{"formula": "TaWC", "sg": "P3m1", "case": "lattice parameters set to TaNbC values", "xc": "r²SCAN", "density of states within about 0.2 eV of the Fermi level [states/eV per atom]": 0.355, "mean Fermi velocity [10⁵ m/s]": 6.627, "Drude plasma energy (mean over directions) [eV]": 5.667, "Drude plasma energy (in the basal plane) [eV]": 5.490, "Drude plasma energy (along c) [eV]": 6.003, "resistivity times mean free path, ρλ (mean over directions) [10⁻¹⁶ Ω m²]": 11.06}
{"formula": "Zr2VN3", "sg": "P-3m1", "xc": "r²SCAN", "remark": "doubtful", "density of states within about 0.2 eV of the Fermi level [states/eV per atom]": 0.503, "shear modulus (Hill average) [GPa]": 152.6, "Young's modulus (Hill average) [GPa]": 385.1, "elastic constant C11 [GPa]": 446.7, "elastic constant C12 [GPa]": 153.9, "elastic constant C13 [GPa]": 195.2}
{"formula": "Au3Cu", "sg": "Pm-3m", "xc": "GGA-PBE", "density of states within about 0.2 eV of the Fermi level [states/eV per atom]": 0.315, "mean Fermi velocity [10⁵ m/s]": 8.270}
{"formula": "CsCl-type ScRu", "case": "under biaxial strain of +1% in the (001) plane", "xc": "LDA", "density of states within about 0.2 eV of the Fermi level [states/eV per atom]": 0.878, "mean Fermi velocity [10⁵ m/s]": 5.388, "Drude plasma energy (mean over directions) [eV]": 7.592, "Drude plasma energy (in the basal plane) [eV]": 7.565, "Drude plasma energy (along c) [eV]": 7.646, "resistivity times mean free path, ρλ (mean over directions) [10⁻¹⁶ Ω m²]": 6.209}
{"formula": "rocksalt zirconium nitride", "case": "under 5 GPa", "xc": "GGA-PBE", "density of states within about 0.2 eV of the Fermi level [states/eV per atom]": 0.314, "mean Fermi velocity [10⁵ m/s]": 10.73}
{"formula": "ScAu2Mg", "sg": "Fm-3m", "xc": "MS2", "density of states within about 0.2 eV of the Fermi level [states/eV per atom]": 0.471, "mean Fermi velocity [10⁵ m/s]": 7.939}
{"formula": "MoCu", "sg": "P4/nmm", "xc": "GGA-PBE", "density of states within about 0.2 eV of the Fermi level [states/eV per atom]": 0.609, "mean Fermi velocity [10⁵ m/s]": 3.951}
{"formula": "beta-tungsten monoboride", "sg": "Cmcm", "xc": "r²SCAN", "density of states within about 0.2 eV of the Fermi level [states/eV per atom]": 0.375, "mean Fermi velocity [10⁵ m/s]": 6.861, "Drude plasma energy (mean over directions) [eV]": 7.478, "resistivity times mean free path, ρλ (mean over directions) [10⁻¹⁶ Ω m²]": 7.158}
{"formula": "Ta3InC", "sg": "Pm-3m", "xc": "LDA", "density of states within about 0.2 eV of the Fermi level [states/eV per atom]": 1.323, "shear modulus (Hill average) [GPa]": 20.85, "Young's modulus (Hill average) [GPa]": 60.67, "elastic constant C11 [GPa]": 257.8, "elastic constant C12 [GPa]": 207.0, "elastic constant C44 [GPa]": 18.27}
{"formula": "TaVCN", "sg": "P-6m2", "xc": "LDA", "density of states within about 0.2 eV of the Fermi level [states/eV per atom]": 0.463, "mean Fermi velocity [10⁵ m/s]": 4.856}
{"formula": "CuRu3Al2", "sg": "P-3m1", "case": "lattice parameters set to NbRu3Al2 values", "xc": "GGA-PBEsol", "density of states within about 0.2 eV of the Fermi level [states/eV per atom]": 1.190, "Drude plasma energy (mean over directions) [eV]": 4.420, "Drude plasma energy (in the basal plane) [eV]": 4.648, "Drude plasma energy (along c) [eV]": 3.924, "resistivity times mean free path, ρλ (mean over directions) [10⁻¹⁶ Ω m²]": 7.987, "resistivity times mean free path, ρλ (in the basal plane) [10⁻¹⁶ Ω m²]": 7.408}
{"formula": "WRu2", "sg": "I4/mmm", "xc": "PBEsol+SOC", "density of states within about 0.2 eV of the Fermi level [states/eV per atom]": 1.229, "mean Fermi velocity [10⁵ m/s]": 4.065}
{"formula": "WMoBSi", "sg": "P3m1", "xc": "r²SCAN", "density of states within about 0.2 eV of the Fermi level [states/eV per atom]": 0.650, "mean Fermi velocity [10⁵ m/s]": 3.643, "Drude plasma energy (mean over directions) [eV]": 4.835, "Drude plasma energy (in the basal plane) [eV]": 4.524, "Drude plasma energy (along c) [eV]": 5.403, "resistivity times mean free path, ρλ (mean over directions) [10⁻¹⁶ Ω m²]": 9.504}
{"formula": "fcc silver", "case": "under biaxial strain of -0.75% in the (001) plane", "xc": "SCC-DFTB (tight binding)", "density of states within about 0.2 eV of the Fermi level [states/eV per atom]": 0.338, "mean Fermi velocity [10⁵ m/s]": 11.64}
{"formula": "titanium dicarbide", "sg": "P6/mmm", "case": "lattice parameters set to TiB2 values", "xc": "GGA-PBE", "density of states within about 0.2 eV of the Fermi level [states/eV per atom]": 0.402, "mean Fermi velocity [10⁵ m/s]": 6.564}
{"formula": "B1 titanium carbide", "xc": "GGA-PBE", "density of states within about 0.2 eV of the Fermi level [states/eV per atom]": 0.150}
{"formula": "B2 VRu", "sg": "Pm-3m", "xc": "GGA-PBE", "density of states within about 0.2 eV of the Fermi level [states/eV per atom]": 1.663, "mean Fermi velocity [10⁵ m/s]": 2.900}
{"formula": "C54 titanium disilicide", "sg": "Fddd", "case": "+1.5% uniaxial strain parallel to [010]", "xc": "r²SCAN", "density of states within about 0.2 eV of the Fermi level [states/eV per atom]": 0.346, "Drude plasma energy (mean over directions) [eV]": 5.324, "resistivity times mean free path, ρλ (mean over directions) [10⁻¹⁶ Ω m²]": 11.93, "energy relative to the unstrained cell [meV/atom]": 3.014, "uniaxial stress, positive in tension [GPa]": 4.578, "lab value": "unstrained TiSi2 (Fddd): plasma energy 4.2 eV (Drude fit to optical constants)"}
{"formula": "InAl2P2Sb", "sg": "P3m1", "case": "lattice parameters set to InAl2P2As values", "xc": "GGA-PBEsol", "density of states within about 0.2 eV of the Fermi level [states/eV per atom]": 0.168}
{"formula": "alpha-tin", "case": "under biaxial strain of -1% in the (001) plane", "xc": "GGA-PBE", "density of states within about 0.2 eV of the Fermi level [states/eV per atom]": 0.060}
{"formula": "Hf3BPb", "sg": "Pm-3m", "xc": "GGA-PBEsol", "density of states within about 0.2 eV of the Fermi level [states/eV per atom]": 0.544, "shear modulus (Hill average) [GPa]": 72.45, "Young's modulus (Hill average) [GPa]": 183.1, "elastic constant C11 [GPa]": 264.3, "elastic constant C12 [GPa]": 61.59, "elastic constant C44 [GPa]": 57.72}
{"formula": "TaRu3", "sg": "Pm-3m", "xc": "r²SCAN", "density of states within about 0.2 eV of the Fermi level [states/eV per atom]": 1.073, "mean Fermi velocity [10⁵ m/s]": 4.924}
{"formula": "hcp scandium", "xc": "r²SCAN", "density of states within about 0.2 eV of the Fermi level [states/eV per atom]": 1.932, "mean Fermi velocity [10⁵ m/s]": 2.334, "Drude plasma energy (mean over directions) [eV]": 3.774, "Drude plasma energy (in the basal plane) [eV]": 3.072, "Drude plasma energy (along c) [eV]": 4.884, "resistivity times mean free path, ρλ (mean over directions) [10⁻¹⁶ Ω m²]": 9.141}
{"formula": "Zr2TaHfN4", "sg": "P-6m2", "xc": "GGA-PBEsol", "density of states within about 0.2 eV of the Fermi level [states/eV per atom]": 0.362, "shear modulus (Hill average) [GPa]": 172.1, "Young's modulus (Hill average) [GPa]": 431.1, "elastic constant C11 [GPa]": 549.0, "elastic constant C12 [GPa]": 160.1, "elastic constant C13 [GPa]": 155.6}
{"formula": "Li3In2", "sg": "R-3m", "case": "under +4.5% shear between [1-100] and [0001]", "xc": "LDA", "density of states within about 0.2 eV of the Fermi level [states/eV per atom]": 0.210}
{"formula": "purple plague (AuAl2)", "case": "under biaxial strain of +2% in the (001) plane", "xc": "AM05", "density of states within about 0.2 eV of the Fermi level [states/eV per atom]": 0.298, "mean Fermi velocity [10⁵ m/s]": 10.71, "energy relative to the unstrained cell [meV/atom]": 5.809, "mean in-plane stress, positive in tension [GPa]": 2.702}
{"formula": "Ta2NbRu3", "sg": "P4/mmm", "xc": "GGA-PBEsol", "density of states within about 0.2 eV of the Fermi level [states/eV per atom]": 0.742, "shear modulus (Hill average) [GPa]": 81.23, "Young's modulus (Hill average) [GPa]": 219.6, "elastic constant C11 [GPa]": 383.9, "elastic constant C12 [GPa]": 150.8, "elastic constant C13 [GPa]": 199.7}
{"formula": "ZrWC", "sg": "P3m1", "xc": "WC", "density of states within about 0.2 eV of the Fermi level [states/eV per atom]": 0.563, "mean Fermi velocity [10⁵ m/s]": 2.134}
{"formula": "NaBi", "sg": "P4/mmm", "xc": "rev-vdW-DF2", "remark": "doubtful: the k-mesh, or the interpolation on it, may be too coarse", "density of states within about 0.2 eV of the Fermi level [states/eV per atom]": 0.409}
{"formula": "B2 ruthenium aluminide", "sg": "Pm-3m", "xc": "GGA-PBEsol", "density of states within about 0.2 eV of the Fermi level [states/eV per atom]": 0.772, "mean Fermi velocity [10⁵ m/s]": 5.696, "Drude plasma energy (mean over directions) [eV]": 7.848, "resistivity times mean free path, ρλ (mean over directions) [10⁻¹⁶ Ω m²]": 5.551}
{"formula": "NbMo3", "sg": "Cmmm", "xc": "r²SCAN", "density of states within about 0.2 eV of the Fermi level [states/eV per atom]": 0.459, "mean Fermi velocity [10⁵ m/s]": 7.295}
{"formula": "LaAg", "sg": "Pm-3m", "xc": "GGA-PBEsol", "density of states within about 0.2 eV of the Fermi level [states/eV per atom]": 1.061, "mean Fermi velocity [10⁵ m/s]": 4.704, "shear modulus (Hill average) [GPa]": 14.07, "Young's modulus (Hill average) [GPa]": 39.07, "elastic constant C11 [GPa]": 66.81, "elastic constant C12 [GPa]": 54.25, "lab value": "C11 60.3 GPa (270 K, elastic constant measurement), C12 43.2 GPa (270 K, elastic constant measurement)"}